ZrHfNbN3 (space group P3m1), -2.25% biaxial strain in the (0001) plane
functional: rev-vdW-DF2
volume per atom: 11.2 A^3/atom

cubic Ni<sub>7</sub>Rh (space group Fm-3m)
functional: r2SCAN
remark: without LO-TO splitting
ω<sub>max</sub>(Γ): 307 1/cm

cubic ordered Ta<sub>0.5</sub>Nb<sub>0.5</sub>Cr<sub>2</sub> (space group F-43m), on the lattice of HfNbCr4
functional: PBEsol
lowest optical phonon frequency at Γ (imaginary shown as negative): 153.9 1/cm

Zn2SSe (space group R3m), -1% biaxial strain in the (0001) plane
functional: Stillinger-Weber (force field)
volume per atom: 21.2 A^3/atom

Ga2BAs2Sb (space group Imm2)
functional: PBEsol
lowest optical phonon frequency at Γ (imaginary shown as negative): 75.82 1/cm

orthorhombic ordered EuS<sub>0.25</sub>Se<sub>0.5</sub>Te<sub>0.25</sub> (space group Cmmm)
functional: SevenNet-0 (machine-learned potential)
volume per atom: 29.7 A^3/atom

BaGa2H2 (space group P-3m1)
functional: PBEsol+D3(BJ)
enthalpy of formation: -0.55 eV atom⁻¹

Ga6N3PAs2 (space group P31m)
functional: PBEsol
elastic tensor component C<sub>33</sub>: 225.7 GPa
elastic tensor component C<sub>44</sub>: 45.07 GPa
VRH Poisson's ratio: 0.297
calculated Vickers hardness (empirical relation): 7.240 GPa
isotropic aggregate V<sub>P</sub>: 5.508 km s⁻¹
polycrystalline transverse sound velocity: 2.962 km s⁻¹

trigonal Al<sub>3</sub>Ga<sub>2</sub>InSb<sub>6</sub> (space group P3m1), +2% biaxial strain in the (11-20) plane
functional: PET-MAD-S 1.6+D3(BJ) (machine-learned potential)
ΔE vs. the undeformed cell: 7.114 meV atom⁻¹
avg. in-plane stress (+ = tension): 1.905 GPa

rhombohedral Al<sub>2</sub>Ba<sub>2</sub>Cu (space group R-3m)
functional: r2SCAN
average DOS within approximately ±0.2 eV of the Fermi level: 0.844 states/eV per atom
intraband plasma frequency ω<sub>p</sub> (isotropic average): 3.319 eV
Drude ħω_p (ab-plane component): 3.704 eV
c-axis Drude plasma frequency: 2.367 eV
direction-averaged resistivity scaling figure of merit (ρ<sub>0λ</sub>): 20.40 10⁻¹⁶ Ω m²
product of resistivity and electron mean free path in the ab plane: 17.34 10⁻¹⁶ Ω m²

WRu2Pt (space group P4/mmm)
functional: LDA
average DOS within approximately ±0.2 eV of the Fermi level: 0.504 states/eV per atom
average band velocity magnitude at E<sub>F</sub>: 5.307 10⁵ m/s

YTiB4 (space group Immm), on the lattice of YZrB4
functional: HISS
calculated VBM–CBM gap: 0.00 eV

triclinic K<sub>2</sub>O<sub>8</sub>SSe (space group P1)
functional: HSE06
remark: doubtful: it relaxed to a cell whose proportions differ from the given one's by over 8%
volume per atom: 17.4 A^3/atom

YbWF6 (space group Fm-3m)
functional: HSE06
enthalpy of formation: -2.82 eV atom⁻¹

orthorhombic AgBi<sub>2</sub>CuIn<sub>2</sub> (space group F222)
functional: vdW-DF-C09
enthalpy of formation: 0.09 eV atom⁻¹

monoclinic Ba<sub>2</sub>Bi<sub>4</sub>Mg<sub>2</sub>Sr (space group C2/m)
functional: PET-OMAD-S (machine-learned potential)
enthalpy of formation: -0.77 eV atom⁻¹

rhombohedral ordered Rb<sub>0.5</sub>K<sub>0.5</sub>Ba<sub>0.5</sub>Sr<sub>0.5</sub>Cl<sub>3</sub> (space group R3)
functional: PET-OMAD-S+D3(BJ) (machine-learned potential)
enthalpy of formation: -2.40 eV atom⁻¹

orthorhombic Co<sub>3</sub>Mo (space group Pmmn)
functional: PBEsol+DMFT
maximum PM-phase persistent d-shell moment: 0.374 μB
largest instantaneous d-electron local moment: 1.764 μB
quasiparticle mass enhancement 1/Z: 1.564

orthorhombic Ru<sub>5</sub>Ti (space group Cmmm)
functional: HSE06
enthalpy of formation: -0.15 eV atom⁻¹

monoclinic CuKMgS<sub>2</sub> (space group P2/c), at 1.5 GPa
functional: HSE06
calculated VBM–CBM gap: 3.60 eV

BaTa2O6 (space group P-31m), -3% biaxial strain in the (11-20) plane
functional: HSE06
calculated direct band gap: 6.084 eV
measured: unstrained BaTa2O6 (tetragonal, P4/mbm): band gap = 3.8 eV

hexagonal Ti<sub>5</sub>Zn (space group P-6m2)
functional: PBEsol
compression modulus: 112 GPa

tetragonal SeTiY (space group P4/nmm)
functional: HSE06
average DOS within approximately ±0.2 eV of the Fermi level: 0.213 states/eV per atom
DOS spin polarization near E<sub>F</sub>: -38.89 %
modulus of rigidity (Hill average): 51.57 GPa
Young's modulus E in the Hill approximation: 127.3 GPa
elastic tensor component C<sub>11</sub>: 140.3 GPa
elastic tensor component C<sub>12</sub>: 82.04 GPa

orthorhombic ordered Ge<sub>0.5</sub>Si<sub>0.5</sub>O<sub>2</sub> (space group Cmmm), at 3 GPa
functional: GLLB-SC
calculated VBM–CBM gap: 5.68 eV

CdSnS2 (space group P4/mmm)
functional: SCAN
enthalpy of formation: -0.51 eV atom⁻¹

cubic OTe<sub>3</sub>Zn<sub>4</sub> (space group P-43m)
functional: PBEsol
volume per atom: 23.1 A^3/atom

orthorhombic CNbZr<sub>2</sub> (space group Cmcm), +1% biaxial strain in the (010) plane
functional: PET-OMat-S (machine-learned potential)
remark: without LO-TO splitting
ω<sub>max</sub>(Γ): 463 1/cm

cubic Cu (space group Im-3m)
functional: MEAM (force field)
energy relative to the face-centred cubic (fcc) structure: 81.35 meV atom⁻¹

tetragonal Al<sub>2</sub>Co<sub>3</sub>Hf (space group P4/mmm)
functional: r2SCAN
enthalpy of formation: -0.40 eV atom⁻¹

rock-salt TiC (space group Fm-3m), +1.5% uniaxial strain along [001]
functional: r2SCAN
lowest optical phonon frequency at Γ (imaginary shown as negative): 472.5 1/cm
ρ<sub>ph</sub>(300 K) in the ab plane: 12.10 μΩ-cm
ρ<sub>ph</sub>(300 K) along c: 13.21 μΩ-cm
electron-phonon coupling parameter: 0.213
300 K electron mean free path: 21.66 nm
measured: unstrained TiC (Fm-3m): resistivity = 50 μΩ cm (293 K, density 4.5 g/cm3); unstrained TiC (cubic, Fm-3m): resistivity = 52.5 μΩ cm

tetragonal CuGeP<sub>2</sub> (space group I-42d)
functional: LDA
lowest optical phonon frequency at Γ (imaginary shown as negative): 100.8 1/cm

NiAs-type CuSn
functional: MS-B86bl
volume per atom: 18.5 A^3/atom
measured: volume = 19.33 Å³/atom (diffraction)